With revPBE+U, we obtain for CaPbHfTiO6 in Pm, no. 6 (remark: doubtful: it includes the strain energy of another functional's geometry) an energy relative to the composition-weighted average of CaPbTi2O6 and CaPbHf2O6 in their Pmm2 forms of 5.222 meV atom⁻¹.

With PET-OMat-S+D3(BJ) (machine-learned potential), we obtain for In4AlGaP3As3 in Cm, no. 8 a Hill shear modulus of 31.04 GPa, a Young's modulus (Voigt–Reuss–Hill average) of 79.99 GPa, a maximum phonon frequency at Γ (simulation cell) of 390.0 1/cm, an energy relative to the composition-weighted average of In4Ga2P3As3 and In4Al2P3As3 in their P1 forms of -2.354 meV atom⁻¹, a Poisson's ratio (Hill) of 0.288 and an empirical-model Hv of 4.687 GPa.

Measurements on Mg0.25Zn0.75O (alloy, wurtzite, P63mc) find a band gap of 3.8 eV (film, 300 K, optical absorption). With HSE06@PBE, we obtain for the (11-20) surface of MgZn3O4 in P3m1 (4.9 Å film) a calculated energy gap of 3.65 eV.

With PBEsol, we obtain for CsRbPdBr3Cl3 in C2, no. 5 (remark: doubtful: the cell and its end members may not have kept one structure) an energy relative to the composition-weighted average of CsRbPdCl6 and CsRbPdBr6 in their F-43m forms of 3.200 meV atom⁻¹.

Calculations on TiBrCl in P4/nmm, no. 129 with LDA yield a heat of formation of -1.27 eV/atom.

With r2SCAN, we obtain for NaLiBa2Ca4N2 in Amm2, no. 38 (remark: doubtful: it includes the strain energy of another functional's geometry) a heat of formation of -0.44 eV/atom.

Calculations on the Sn4C3Ge(11-20) surface in R3m, no. 160 (9.4 Å thick film) with PET-MAD-S 1.6 (machine-learned potential) yield an E_surf of 1.09 J/m².

Experimentally, RuZr (Pm-3m) has a formation enthalpy of -0.712 eV/atom (calorimetry). Calculations on B2 RuZr with PBEsol yield a heat of formation of -0.64 eV/atom.

With PBE, we obtain for the Pb3SSe2(001) surface in Immm, no. 71 (19.6 Å thick film) a calculated energy gap of 0.32 eV.

Calculations on a two-dimensional crystal of Sb2Se2Te in R3m, no. 160 (number of layers: 3) with HSE06@PBE yield a calculated energy gap of 0.26 eV.

With PET-MAD-S 1.6 (machine-learned potential), we obtain for Mg2CdAg3 in P-3m1, no. 164 a heat of formation of -0.17 eV/atom.

Calculations on the (111) surface of AuCu3-type YSn3 in Pm-3m (5.4 Å film) with PBEsol yield a workfunction of 4.03 eV.

Calculations on a gallium dopant on a gold site (Ga_Au) in InAuSb2 in P3m1, no. 156 (1 in every 9 substituted) with PBEsol yield a N(E) within ~0.4 eV of EF of 0.541 states/eV per atom.

With r2SCAN, we obtain for a neutral selenium-on-sulfur antisite defect (Se_S) (next to 1 Nb and 2 W) in a sheet of NbWS2Se2 (supercell size: 36 atoms) (remark: doubtful) a workfunction of 5.83 eV.

With PBE, we obtain for a slab model of the (111) surface of MnPt3 (t ≈ 9 Å, outermost Mn atoms replaced with Ta) a workfunction of 5.44 eV.

Calculations on Ga4Al4SiGe3O20 in P1, no. 1 with MACE-MPA-0 (machine-learned potential) yield a volume of 12.1 Å3/atom.

With vdW-DF-cx, we obtain for Ta in Im-3m a N(E) within ~0.4 eV of EF of 1.268 states/eV per atom.

With HSE06@PBE, we obtain for the MgS(10-10) surface in P63mc, no. 186 (10.5 Å thick film) a calculated energy gap of 1.37 eV.

With r2SCAN, we obtain for a neutral vacancy on the nickel sublattice (V_Ni) in C16 Zr2Ni in I4/mcm, no. 140 (supercell size: 24 atoms) a N(E) within ~0.4 eV of EF of 1.100 states/eV per atom.

Calculations on Zr2GeSiO8 in I-4, no. 82 with PBE yield a calculated widest gap in the density of states around EF of 4.201 eV and a calculated energy gap between occupied and unoccupied states of 4.201 eV.

Calculations on Cd2SSe in P-4m2 with PBE yield an a-axis lattice constant of 4.291 Å and a cell length c of 6.069 Å.

Experimentally, SrTiO3 (Pm-3m) has a shear modulus of 116.8 GPa, a Young's modulus of 267 GPa, a C11 of 319 GPa (cubic perovskite, 298 K), a C12 of 102.5 GPa (cubic, single crystal), a C44 of 123 GPa (cubic, single crystal) and a Poisson's ratio of 0.23. Calculations on cubic SrTiO3 in Pm-3m, no. 221 with rigid-ion Morse (force field) yield a Hill shear modulus of 96.33 GPa, a Young's modulus (Voigt–Reuss–Hill average) of 242.8 GPa, an elastic tensor component C11 of 255.2 GPa, an elastic tensor component C12 of 125.9 GPa, an elastic tensor component C44 of 125.9 GPa and a Poisson's ratio (Hill) of 0.261.

With PBEsol, we obtain for a slab model of the (110) surface of MgO (ca. 10 Å thick) an ionization energy of 4.67 eV.

Calculations on the CoFe(010) surface in P21/m, no. 11 (11.8 Å thick film) with PBEsol yield an E_surf of 2.69 J/m².

With PBEsol+D3(BJ), we obtain for the KBiS2(11-20) surface in R-3m, no. 166 (8.3 Å thick film) an ionization energy of 4.40 eV.

Calculations on NaAg3I4 in P-43m, no. 215 with PET-OMat-S (machine-learned potential) yield a Hill shear modulus of 4.18 GPa, a Young's modulus (Voigt–Reuss–Hill average) of 11.76 GPa, a maximum phonon frequency at Γ (simulation cell) of 148.7 1/cm and an energy relative to the composition-weighted average of AgI and NaI in their F-43m forms of 3.810 meV atom⁻¹.

Calculations on the (110) surface of thortveitite (Sc2Si2O7) in C2/m (5.1 Å film) with PBE yield an E_surf of 0.88 J/m².

Calculations on the (010) surface of PbSi2Ge3 in Imm2 (12.2 Å film) with PBEsol yield an E_surf of 1.04 J/m².

With PBE+D3(BJ), we obtain for Al6PAs5 in Pm, no. 6 (remark: doubtful: it includes the strain energy of another functional's geometry) a heat of formation of -0.44 eV/atom.

With RPBE, we obtain for the RuNi2Si6(110) surface in Immm, no. 71 (9.5 Å thick film) (remark: doubtful: it includes the strain energy of another functional's geometry) an E_surf of 1.13 J/m².

In experiments on CuI (F-43m), the electron affinity is 3 eV. With LDA, we obtain for a two-dimensional crystal of CuI in P3m1, no. 156 (number of layers: 4) (remark: doubtful) a conduction band minimum below the vacuum level of 3.45 eV.

Calculations on a neutral vacancy on the titanium sublattice (V_Ti) in TiMoS2Te2 in P3m1, no. 156 (vs. pure elements, 24 atoms/cell) with LDA (remark: doubtful: it includes the strain energy of another functional's geometry) yield a defect formation energy of 3.61 eV.